{"formula": "copper chromium tantalum sulfide (Cu2Cr3TaS8)", "sg": "R-3m", "case": "Cd(Cr) center, 1 of 6 replaced", "xc": "r²SCAN", "remark": "not the ground state", "substitution energy [eV]": 2.2}
{"formula": "(110)-oriented intermetallic La3Pd2Au3 surface", "sg": "Cmcm", "case": "7.7 Å slab", "xc": "HSE", "remark": "doubtful: it includes the strain energy of another functional's geometry", "surface energy σ [J m⁻²]": 1.1}
{"formula": "ScZr5Ru4", "sg": "P4/mmm", "case": "Hf substituting for Zr (site 3 of 3), 1 in 20", "xc": "GGA-PBEsol", "substitution energy [eV]": -0.2}
{"formula": "beta-MoGe2", "sg": "I4/mmm", "case": "Zn(Ge) center, 1 of 18 replaced", "xc": "HSE", "remark": "doubtful: the average over energy may be far from the value at the Fermi level itself, and can even change the other way", "DOS near EF (about ±0.4 eV) [states/eV per atom]": 0.259}
{"formula": "VTe5", "sg": "Cmcm", "case": "sheet, 2 layers", "xc": "rVV10", "DOS near EF (about ±0.2 eV) [states/eV per atom]": 0.233, "maximum local spin moment [μ_B]": 1.253}
{"formula": "intermetallic La2IrAgZn", "sg": "P-1", "xc": "HSE", "DOS near EF (about ±0.4 eV) [states/eV per atom]": 0.545}
{"formula": "(110)-oriented Cs5HBr4 surface", "sg": "I4/mmm", "case": "10.7 Å slab", "xc": "mBEEF", "CBM depth below vacuum [eV]": 0.9}
{"formula": "intermetallic YCoAl5", "sg": "P4/mmm", "case": "Al(Co)^{0} center, 28-site supercell, all Δμ = 0 relative to the elemental phases", "xc": "GGA-PBEsol", "ΔEf [eV]": 2.7}
{"formula": "Cs2NaIrCl6", "sg": "P-3m1", "case": "Se substituting for Cl, 1 in 18", "xc": "r2SCAN-L", "net spin magnetic moment per cell [μ_B]": 1.002, "maximum local spin moment [μ_B]": 0.383}
{"formula": "(110)-oriented L21 Rh2CuSn surface", "case": "4.3 Å slab", "xc": "HSE", "remark": "doubtful: it includes the strain energy of another functional's geometry", "surface energy σ [J m⁻²]": 1.8}
{"formula": "intermetallic Sr2PdGa10", "sg": "I4/mmm", "case": "K(Sr) center, 1 of 4 replaced", "xc": "PET-OMAD-S (machine-learned potential)", "substitution energy [eV]": 1.5}
{"formula": "intermetallic V5Ni", "sg": "C2/m", "xc": "GGA-PBEsol", "DOS near EF (about ±0.4 eV) [states/eV per atom]": 1.196}
{"formula": "niobium vanadium carbide (NbV2C)", "sg": "Cmcm", "xc": "DFT-LDA", "DOS near EF (about ±0.4 eV) [states/eV per atom]": 0.546}
{"formula": "scandium nickel iodide (Sc7NiI12)", "sg": "R-3", "case": "Sc(i)^{0} center, supercell size: 40 atoms", "xc": "HSE", "remark": "doubtful", "theoretical largest eigenvalue gap in the neighborhood of the Fermi level [eV]": 0.609, "theoretical HOMO-LUMO gap [eV]": 0.609}
{"formula": "intermetallic TaNbW2", "sg": "F-43m", "case": "Pb(Nb) center, 1 of 8 replaced", "xc": "HSE", "remark": "doubtful", "DOS near EF (about ±0.4 eV) [states/eV per atom]": 0.584}
{"formula": "intermetallic Mo15Co", "sg": "Pm-3m", "case": "Vac(Mo)^{0} center (site 1 of 4), supercell size: 32 atoms", "xc": "GGA-PBEsol", "DOS near EF (about ±0.4 eV) [states/eV per atom]": 0.847, "near-EF spin polarization [%]": -2.99, "net spin magnetic moment per cell [μ_B]": 2.296, "maximum local spin moment [μ_B]": 1.065}
{"formula": "K2MoCl4Br2", "sg": "C2/m", "xc": "optPBE-vdW", "remark": "doubtful: it includes the strain energy of another functional's geometry", "formation energy from the elements [eV/atom]": -1.6}
{"formula": "Ag2Sn3GeTe6", "sg": "P-1", "case": "O(i)^{0} center, supercell size: 36 atoms", "xc": "HISS", "DOS near EF (about ±0.4 eV) [states/eV per atom]": 0.275}
{"formula": "(100)-oriented intermetallic Mg4RhNi surface", "sg": "I422", "case": "9.3 Å slab", "xc": "HSE", "remark": "doubtful", "DOS near EF (about ±0.2 eV) [states/eV per atom]": 0.352}
{"formula": "PbN3Cl", "sg": "P21/m", "case": "S substituting for Cl, 1 in 6", "xc": "GGA-PBEsol", "theoretical largest eigenvalue gap in the neighborhood of the Fermi level [eV]": 2.575, "theoretical HOMO-LUMO gap [eV]": 0.000}
{"formula": "ScGe", "sg": "I41/amd", "xc": "PET-OMAD-S (machine-learned potential)", "formation energy from the elements [eV/atom]": -0.9}
{"formula": "RbMgBO3", "sg": "P2_13", "case": "Li(i)^{0} center, supercell size: 24 atoms", "xc": "DFT-LDA", "net spin magnetic moment per cell [μ_B]": 0.926, "maximum local spin moment [μ_B]": 0.034}
{"formula": "AgSCO3F3", "sg": "R-3", "experimental value": "a = 5.312 Å (diffraction)", "xc": "r2SCAN+D3(BJ)", "unit-cell parameter a [Å]": 5.149, "c-axis lattice parameter [Å]": 32.55, "theoretical density [g/cc]": 3.426, "mean nearest-neighbour distance [Å]": 1.516, "mean interlayer distance [Å]": 10.85}
{"formula": "Hf7TiC8", "sg": "C2/m", "xc": "r²SCAN", "DOS near EF (about ±0.4 eV) [states/eV per atom]": 0.129}
{"formula": "CaLaSe2", "sg": "I41/amd", "case": "neutral Ca vacancy, 32-atom cell, from the pure elements", "xc": "PET-MAD-S 1.6 (machine-learned potential)", "ΔEf [eV]": 1.6}
{"formula": "tantalum silicide (TaSi2)", "sg": "P3_212", "case": "Ir(Ta) center, 1 of 9 replaced", "xc": "r2SCAN+rVV10", "DOS near EF (about ±0.4 eV) [states/eV per atom]": 0.254}
{"formula": "Pb3S2Se", "sg": "P2_1/m", "xc": "DFT-LDA", "theoretical electronic band gap [eV]": 0.3}
{"formula": "cesium thallium antimonide (Cs2TlSb)", "sg": "Imm2", "xc": "r2SCAN+rVV10+SOC", "remark": "doubtful: it includes the strain energy of another functional's geometry", "formation energy from the elements [eV/atom]": -0.5}
{"formula": "NbMo2ReTe8", "sg": "Pmm2", "case": "Se substituting for Te (site 4 of 4), 1 in 32", "xc": "DD-RSH-CAM", "theoretical largest eigenvalue gap in the neighborhood of the Fermi level [eV]": 0.972, "theoretical HOMO-LUMO gap [eV]": 0.972}
{"formula": "Tl2Se5", "case": "(010) film, about 12 Å thick, with S for the outermost Se", "xc": "HSE", "theoretical direct band gap [eV]": 1.063}
{"formula": "intermetallic Pt9AuCu2", "sg": "P4/mmm", "case": "Vac(Pt)^{0} center (site 4 of 4), supercell size: 48 atoms", "xc": "HSE", "DOS near EF (about ±0.4 eV) [states/eV per atom]": 0.604}
{"formula": "RhCoNiAl3", "sg": "P3m1", "xc": "HSE", "theoretical electronic band gap [eV]": 0.0}